1. 2H-WS2 [P63/mmc]: rev-vdW-DF2 V/N 18 Å³/atom; vs expt.: volume 17.68 Å³/atom (diffraction)
2. trigonal Pt2HfSe6 [No. 164]: r2SCAN+rVV10 electronic density of states near the Fermi level (within about 0.2 eV) 0.104 states/eV per atom